With WC, we obtain for PtRhCuAl3 in Pmm2 an average DOS within approximately ±0.2 eV of the Fermi level of 0.453 states/eV per atom.

Calculations on Pt3Au2Cu in P-3m1 (uniaxial strain ∥ [1-100]: -0.5%) with MN15-L yield an average DOS within approximately ±0.2 eV of the Fermi level of 0.454 states/eV per atom.

Calculations on TiTaNb2 in Pmmm (at the lattice parameters of TiTaW2) with r2SCAN yield an average DOS within approximately ±0.2 eV of the Fermi level of 1.418 states/eV per atom, an average electron speed at the Fermi level of 4.473 10⁵ m/s, a Drude plasma energy ħω_p averaged over directions of 7.882 eV and a direction-averaged ρλ of 4.453 10⁻¹⁶ Ω m².

Calculations on Hf3MoC4 in Pmmm with PBEsol yield an average DOS within approximately ±0.2 eV of the Fermi level of 0.368 states/eV per atom, a Hill shear modulus of 199.8 GPa, a polycrystalline Young's modulus (Hill) of 482.3 GPa, a Poisson's ratio (Hill) of 0.207, a polycrystalline longitudinal sound velocity of 6.672 km/s and a polycrystalline shear wave velocity of 4.056 km/s.

Calculations on MgYAu2Hg2 in P-3m1 with HSE06 yield an average DOS within approximately ±0.2 eV of the Fermi level of 0.384 states/eV per atom.

With HSE06, we obtain for TiAgInSn in Pmmm an average DOS within approximately ±0.2 eV of the Fermi level of 0.367 states/eV per atom and an average electron speed at the Fermi level of 5.836 10⁵ m/s.

Calculations on HfAuLi2 in F-43m with PBEsol yield an average DOS within approximately ±0.2 eV of the Fermi level of 1.235 states/eV per atom and an average electron speed at the Fermi level of 1.431 10⁵ m/s.

Calculations on Ca3Ag2Ge in P4/mmm with AM05 yield an average DOS within approximately ±0.2 eV of the Fermi level of 0.497 states/eV per atom.

With LAK, we obtain for Co2FeSi in Fm-3m (-1.2% uniaxial strain along [001]) an average DOS within approximately ±0.2 eV of the Fermi level of 0.143 states/eV per atom, a spin polarization near EF of 94.62 % and a maximum local spin moment of 3.124 Bohr magnetons. As measured, unstrained Co2FeSi (L2_1 full Heusler, Fm-3m) has an ordered moment of 2.6 μB (for Fe, 300 K, XMCD at L2).

Calculations on HfPtNiZn in F-43m (+2% biaxial strain in the (111) plane) with HSE06 yield an average DOS within approximately ±0.2 eV of the Fermi level of 0.457 states/eV per atom, an average electron speed at the Fermi level of 6.400 10⁵ m/s, an energy relative to the unstrained structure of 10.70 meV per atom and a mean in-plane stress (negative in compression) of 5.270 GPa.

Calculations on Rh4Fe in I4/m with r2SCAN+rVV10 (remark: not the ground state) yield an average DOS within approximately ±0.2 eV of the Fermi level of 1.012 states/eV per atom, a spin polarization near EF of 18.24 % and a maximum local spin moment of 3.375 Bohr magnetons.

Calculations on MoRh in R-3m with LDA yield an average DOS within approximately ±0.2 eV of the Fermi level of 0.887 states/eV per atom, an average electron speed at the Fermi level of 6.172 10⁵ m/s and an energy per atom referenced to the Pmma structure of 180.0 meV per atom.